First-principles data

1. Nb-Ti-Mo compound Nb₃Ti₂Mo₂ [R3̄m, no. 166]: LDA (remark: doubtful: it includes the strain energy of another functional's geometry) formation energy -0.06 eV/atom
2. cubic CaZrO₃: PBEsol formation energy -3.19 eV/atom [measured: CaZrO3 (Pnma): formation enthalpy = -1767 kJ/mol, or -3.662 eV/atom (298 K, Kubaschewski's thermochemical tables)]
3. platinum boride (Pt₂B) [Pnnm, no. 58]: mBEEF formation energy -0.24 eV/atom
4. ordered K₀.₅Na₀.₅CuTe₀.₅Se₀.₅ [P3m1, no. 156], 1 + 1 superlattice: PBEsol formation energy -0.55 eV/atom
5. Ba-Ga-Bi compound BaGaBi [P3m1, no. 156]: HSE06 formation energy -0.70 eV/atom
6. europium bismuth oxide (Eu₄Bi₂O) [I4/mmm, no. 139]: SevenNet-l3i5 (machine-learned potential) formation energy -1.47 eV/atom
7. Ca2MoSeO8 [P2/c], 2 + 2 superlattice: HSE06 formation energy -2.15 eV/atom
8. Hf₃Zr₃GeBi₂ [P3, no. 143], 2 + 2 superlattice: r2SCAN formation energy -0.37 eV/atom
9. LuGe [Cmcm]: SevenNet-0 (machine-learned potential) formation energy -0.84 eV/atom
10. Cr₄BC [P4/nbm, no. 125], 1 + 1 superlattice: r2SCAN formation energy -0.02 eV/atom
11. SrAlBi2 [P4/mmm]: RPA@r²SCAN formation energy -0.33 eV/atom
12. Ta-Pd compound Ta₂Pd [I4/mcm, no. 140]: SCAN formation energy -0.13 eV/atom
13. CaGeN [P4/nmm]: MACE-MPA-0 (machine-learned potential) formation energy -0.70 eV/atom
14. titanium germanide (Ti₂Ge) [I4/mcm, no. 140]: LDA formation energy -0.63 eV/atom
15. strontium yttrium hydride (SrY₂H₈) [P4/mmm, no. 123]: PET-OMAD-S (machine-learned potential) formation energy -0.44 eV/atom
16. zirconium copper arsenide (Zr₂CuAs₂) [P6₃/mmc, no. 194]: SCAN+rVV10 (remark: doubtful: it includes the strain energy of another functional's geometry) formation energy -0.91 eV/atom